B2S2Te in I4_1md | DFT (PBE) | computed smallest direct gap: 1.828 eV
zinc-blende copper(I) iodide, -2% biaxial strain in the (111) plane | DFT (PBE) | mean electron mass: 0.15 m_e; vs lab value: unstrained CuI (γ, zincblende, F-43m): electron mass = 0.3 m_e
Ga3Ru6EuGe in P-6m2 | PBE+U | volume: 16 Å³/atom
Cd3S2Se in P3m1, -1.5% biaxial strain in the (0001) plane | Stillinger-Weber (force field) | energy relative to the unstrained cell: 4.781 meV/atom | mean in-plane stress, positive in tension: -2.027 GPa
In2PAs in P-4m2, +2% biaxial strain in the (110) plane | DFT (PBE) | strain normal to the (110) plane: -2.162 %
TiNaSSe in Pmm2, +2% biaxial strain in the (001) plane | DFT (r2SCAN) | net moment: 0.2 μB/atom
Mg2PbAsBr3 in P4/mmm | DFT (PBE) | energy of formation: -0.9 eV/atom
B2 AuY | DFT (PBE) | volume: 23 Å³/atom; vs lab value: volume = 22.54 Å³/atom (diffraction)